First-principles data

compound; space group; system; functional; remark; result; measured
CaZr2N3; C2/m; -; r2SCAN meta-GGA; -; net magnetization 0.00 μ_B/atom; -
Pb2ZrTiO6; P4mm; -; r2SCAN meta-GGA; -; "minimum VB1–VB2 splitting over states near the VBM 0.00 eV; lowest hole effective mass in any crystal direction 0.49 m₀; hole effective mass in the heaviest direction 1.18 m₀; depth of the highest opposite-spin valence state below the valence band maximum 0.00 eV; VB1–VB2 splitting at the VBM 0.00 eV"; -
VN; P63/mmc; -; r2SCAN meta-GGA; -; "mass per unit volume 6.38 g/cm³; cohesive energy Ec 5.98 eV per atom; DOS at the Fermi level 0.314 per eV per atom"; "VN (Fm-3m): cohesive energy = 293 kcal/mol; VN (NaCl type, Fm-3m): density = 6.102 g/cm³ (X-ray density)"
AgBeAlO3; P3m1; -; HSE06 hybrid DFT; -; calculated energy band gap 3.24 eV; -
HfSn3O8; P2/m; -; evGW0 from r2SCAN; -; evGW0 direct band gap 4.14 eV; -
Li2MgNb4O8; P2/m; -; r2SCAN meta-GGA; -; net magnetization 0.00 μ_B/atom; -
wurtzite InN; P63mc; (11-20) surface plane; r2SCAN+rVV10; -; surface energy 1.72 J/m2; -
TlAu3S2; P-3m1; -; DFT (PBEsol); -; "mass per unit volume 9.76 g/cm³; decomposition energy (negative if stable) 80 meV per atom"; -
Na2LaSbS4; C2; -; r2SCAN meta-GGA; -; high-frequency dielectric constant ε∞ (r2SCAN) 6.32; -
Al3Ti8O16; P-4m2; -; r2SCAN meta-GGA; -; "largest atom-resolved magnetic moment 0.80 μB; μ0M 0.12 T; absolute spin polarisation at the Fermi level 95 %; ferromagnetic stabilization energy relative to the lowest competing magnetic order -47 meV per magnetic atom"; -
Sr6NiIn2; P-62m; -; r2SCAN meta-GGA; -; "median-to-maximum ratio of the plasma frequencies along the three principal axes 0.59; integrated solar absorptance A_sol of an optically flat surface 41 %; visible light transmission (VLT) at 10 nm film thickness 41 %; localised surface plasmon Q factor (−ε1/ε2) for 633 nm light 0.61; reflectivity at 633 nm 58 %; difference in %R between polarizations (λ = 633 nm) 5 points"; -
Ag3TaSe4; P-43m; temperature: 900, bands: hse06, carriers: electrons, doping: 19; perturbation theory (r2SCAN); -; ε∞ (AMSET input) 5.2; -
CaMg; Pm-3m; -; DFT (PBEsol); -; ΔHf -0.09 eV per atom; -
Mo2O3; R-3c; -; HSE06 hybrid DFT; -; net magnetization 0.00 μ_B/atom; -
Li2BeSnTe4; I-42m; -; r2SCAN+rVV10; -; "shear elastic modulus 15 GPa; Young's modulus of elasticity 38 GPa"; -
BaFe2As2; I4/mmm; (001) surface plane; r2SCAN meta-GGA; -; surface energy 0.67 J/m2; -
FeOsSi4; Cmce; temperature: 300; HSE06 hybrid DFT; -; "maximum directional lattice thermal conductivity κ_lat at room temperature (BTE with HSE06 force constants) 20.79 W/(m·K); average isotopically pure lattice thermal conductivity at room temperature (BTE, HSE06) 20.24 W/(m·K); 4-phonon scattering normalised by total scattering for heat-transporting modes at room temperature (phonon Boltzmann equation, HSE06 hybrid DFT) 1.4 %; κ-weighted median phonon MFP (HSE06, BTE, 300 K) 89.0 nm; HSE06 lattice thermal conductivity in the a direction at room temperature from the phonon BTE 19.22 W/(m·K); κph,b (300 K, HSE06 BTE) 20.79 W/(m·K)"; -
TiMo2C2; P-3m1; -; r2SCAN meta-GGA; -; "mass per unit volume 7.67 g/cm³; decomposition energy (negative if stable) -10 meV per atom; cohesive energy Ec 6.75 eV per atom; DOS at the Fermi level 0.36 per eV per atom"; -
Au3NbTe4; Fmm2; -; r2SCAN+rVV10; -; "lattice contribution to the thermal conductivity along a at room temperature (Boltzmann transport, r2SCAN functional) 0.74 W/(m·K); lattice contribution to the thermal conductivity along b at room temperature (Boltzmann transport, r2SCAN meta-GGA) 0.68 W/(m·K); κL along c at room temperature (r2SCAN-BTE) 0.36 W/(m·K); phonon MFP at 50% of cumulative κL at room temperature from the Boltzmann transport equation with r2SCAN 30.0 nm; average LTC at room temperature excluding isotope scattering, from r2SCAN Boltzmann transport calculations 0.59 W/(m·K); 4ph scattering rate Γ_4ph normalised by the total rate for heat-carrying modes at room temperature (BTE with r2SCAN force constants) 19.4 %"; -
orthorhombic Y2TiO5; -; (010) surface plane; r2SCAN meta-GGA; -; surface energy 1.17 J/m2; -
Cs4TlZr7Ti4Nb7O42; P1; -; r2SCANh; without LO-TO splitting; top zone-centre optical mode 948 cm⁻¹; -
ScIn5O8; R-3m; -; r2SCAN+rVV10; -; ΔHf -2.04 eV per atom; -
ZrIBr; Cm; temperature: 900, bands: hse06, doping: 19; Boltzmann transport at a constant relaxation time (r2SCAN's bands fitted to HSE06's, with spin-orbit coupling); -; "thermopower at n = 10¹⁹ cm⁻³ and T = 900 K within the constant scattering time approximation -524 uV/K; conductivity mass of electrons (n = 10¹⁹ cm⁻³, T = 900 K) 0.86 m₀; n-type complexity factor Nv*K* at 900 K and n = 10¹⁹ cm⁻³ 3.8; power factor S²σ at optimal electron doping at 900 K for a relaxation time of 10 fs 65.5 μW/(cm K²); peak thermoelectric power factor (PF) for electrons along the most favorable axis at 900 K with a constant relaxation time of 10 fs 75.6 μW/(cm K²); thermoelectric power factor (PF) anisotropy ratio, best/worst axis, with electron doping optimized for the best axis (T = 900 K) 1.3"; -
MoGeSi; I4mm; -; r2SCAN, with independent particles; -; "optical constant k of the film at 365 nm 3.17; refractive index n of the film at 365 nm 4.99"; -
MgBe2N2; P-3m1; -; r2SCAN with the gap of HSE06, with independent particles; -; "maximum principal long-wavelength index of refraction 2.08; single-oscillator energy E0 10.6 eV"; -
CaAl9Bi2Sb7Te; R3m; -; r2SCANh; -; volume per atom 30.1 Å³/atom; -
orthorhombic BaSi2; -; temperature: 300; Boltzmann equation in r2SCAN; -; "r2SCAN direction-averaged lattice thermal conductivity κL at room temperature 1.45 W/(m·K); worst-direction phonon thermal conductivity kph at room temperature (Boltzmann transport, r2SCAN) 1.31 W/(m·K); ratio of maximum to minimum directional lattice thermal conductivity at room temperature from the Boltzmann transport equation with the r2SCAN functional 1.20; average phonon linewidth-to-frequency ratio at room temperature from the Boltzmann transport equation with r2SCAN 2.34 %; relative coherence contribution to the lattice thermal conductivity at room temperature (BTE, r2SCAN) 6.74 %"; thermal conductivity = 1.6 W/(m K) (polycrystal, 295 K)
K4CuIn5Se10; I-4; -; r2SCAN+rVV10; -; volume per atom 29.1 Å³/atom; -
Ca6Ti3Ta5N14; P2/m; -; r2SCAN meta-GGA; -; volume per atom 11.6 Å³/atom; -
La8LuSc5Al2O24; P-1; -; r2SCAN meta-GGA; -; "lowest optical phonon frequency ω_opt(Γ) 68 cm⁻¹; maximum zone-center phonon frequency with LO-TO splitting 702 cm⁻¹; average polar-mode frequency ⟨ω⟩ 170 cm⁻¹"; -
Cr8AlSi3B8; Immm; -; DFT (PBEsol); -; volume per atom 8.8 Å³/atom; -
LiLa3Y3Al3Se14; P1; -; evGW0; -; calculated energy band gap 3.76 eV; -